compound  space group  case  experimental value  method  remark  result
Na$_{2}$SnO$_{2}$  P2$_{1}$2$_{1}$2$_{1}$  -  -  PBEsol  -  bulk modulus B$_{0}$ 33 GPa
Li3AgO3  P42/mnm  -  -  LDA+U  -  second-order elastic constant C$_{33}$ 133.7 GPa; second-order elastic constant C$_{44}$ 30.59 GPa; Poisson's ratio (Voigt–Reuss–Hill average) 0.317; aggregate compressional wave velocity V$_{P}$ 5.434 km/s; polycrystalline transverse sound velocity 2.812 km/s; elastic Debye temperature θ$_{D}$ 432.8 K
ordered W$_{0.5}$Mo$_{0.5}$Ru$_{3}$  P$\bar{6}$m2  -  -  MACE-MPA-0 (machine-learned potential)  -  bulk modulus B$_{0}$ 323 GPa
21R-SiC  R3m  +1.6% biaxial strain in the (0001) plane  -  Vashishta (force field)  -  strain energy 7.132 meV atom⁻¹; direction-averaged in-plane stress σ$_{ip}$ (positive for tension) 6.704 GPa
Y$_{2}$Zn$_{17}$  R$\bar{3}$m  +1.2% uniaxial strain along [0001]  unstrained Y2Zn17 (R-3m): volume 16.07 Å³/atom (diffraction)  PET-OMat-S (machine-learned potential)  -  volume 16.2 Å3/atom
ScAgO$_{3}$  P6$_{3}$cm  at 2 GPa  -  PBE  -  relative volume change -1.321 %
La$_{2}$NiSiS$_{6}$  P4/mmm  at 15 GPa  -  r2SCAN  -  electronic DOS in a window of about ±0.2 eV centered on the Fermi energy 0.214 states/eV per atom
AgCuAs2S2  #26  -0.8% axial strain in the [100] direction  -  PBEsol  -  volume 20.7 Å3/atom
CdZnSSe  Amm2  -  -  LDA  -  volume 19.7 Å3/atom
Zn2SO4  P2/c  -  -  LDA  -  average electron effective mass 0.39 m0
RbO$_{3}$Br  R3m  -  -  r2SCAN  -  hole effective mass m$_{h}$* harmonically averaged over directions 2.267 m0
In5PAs2Sb2  Cm  -1.2% biaxial strain in the (010) plane  -  PBEsol  -  volume 29.6 Å3/atom
AlOCl  Pmmn  +2% uniaxial strain along [100]  -  PBE+D3(BJ)  without LO-TO splitting  highest phonon wavenumber at q = 0 (without LO–TO splitting) 803 cm^-1
wurtzite HgSe  P6$_{3}$mc  on the lattice of CdSe  unstrained HgSe (F-43m): band gap 0.0 eV (zero-gap material)  rVV10  -  computed band gap E$_{g}$ 0.00 eV
ordered Si$_{0.5}$Ge$_{0.3}$Sn$_{0.2}$  R3m  +2.4% uniaxial strain along [0001], other dimensions held  -  r2SCAN  -  strain energy 6.443 meV atom⁻¹; σ (uniaxial, tension positive) 3.681 GPa
Li$_{2}$BiSbS$_{4}$  Pmma  at 1.5 GPa  -  PBE  -  longest Bi bond length in the first coordination shell 2.838 Å; relative volume change -2.376 %
Cs4TlVP4  I222  -  -  PBEsol  doubtful: it includes the strain energy of another functional's geometry  heat of formation -0.34 eV atom⁻¹
Be$_{2}$HgZn$_{3}$S$_{6}$  P3m1  -  -  MACE-MPA-0+D3(BJ) (machine-learned potential)  without LO-TO splitting  highest phonon wavenumber at q = 0 (without LO–TO splitting) 571 cm^-1
Fe$_{2}$PtNi  P2/m  +3% uniaxial strain along [010]  -  r2SCAN  -  total magnetic moment per atom 1.78 Bohr magnetons per atom
In$_{3}$GaSbBi$_{3}$  Pmm2  -  -  PBEsol  -  volume 27.8 Å3/atom
Hf$_{2}$SiN$_{4}$  I$\bar{4}$2d  -  -  PBEsol  -  volume 12.1 Å3/atom
InScO$_{3}$  P3m1  -  -  SevenNet-0 (machine-learned potential)  without LO-TO splitting  highest phonon wavenumber at q = 0 (without LO–TO splitting) 552 cm^-1
CsCl-type TiPd  -  -  volume 16.08 Å³/atom (diffraction)  PBE  -  volume 16.0 Å3/atom
Sr$_{2}$AsH  P4/mmm  -2% biaxial strain in the (001) plane  -  PBE  -  perpendicular strain ε$_{⊥}$ along the (001) normal 0.421 %
PtZnOSe  R3m  -  -  PET-OMat-S (machine-learned potential)  without LO-TO splitting  highest phonon wavenumber at q = 0 (without LO–TO splitting) 476 cm^-1
WMoS$_{2}$Te$_{2}$  P3m1  -  -  PBE0@PBE  -  computed direct band gap 2.585 eV
K2Co3SnF12  R-3m  -  -  r2SCAN  -  total magnetic moment per atom 0.17 Bohr magnetons per atom
La2GeSiO7  Cm  -  -  PBEsol  -  lowest optical-branch frequency at the BZ center (negative for an imaginary mode) 57.69 cm^-1; mean electronic dielectric constant ε$_{∞}$ 3.522; directionally averaged long-wavelength refractive index 1.877
zinc-blende AlP  F$\bar{4}$3m  -1.6% biaxial strain in the (001) plane  unstrained AlP (cubic, F-43m): density 2.4 g/cm³ (300 K)  PBE  -  volumetric mass density 2.339 g/cc; mean nearest-neighbour distance 2.374 Å; minimum distance from Al to its nearest neighbors 2.374 Å; longest Al bond length in the first coordination shell 2.374 Å; perpendicular strain ε$_{⊥}$ along the (001) normal 1.538 %
AuAg2Pd2  Aea2  -  -  PET-OMAD-S (machine-learned potential)  -  heat of formation 0.14 eV atom⁻¹
alpha-CaF$_{2}$  -  +1% uniaxial strain along [001], other dimensions held  unstrained CaF2 (Fm-3m): band gap 12.1 eV (bulk)  GW (G0W0@PBE)  -  computed band gap E$_{g}$ 10.33 eV
ordered W$_{0.75}$Mo$_{0.25}$  P2/m  +3% shear strain between [001] and [010]  -  PET-OMat-S (machine-learned potential)  -  strain energy 5.936 meV atom⁻¹; tangential stress 3.955 GPa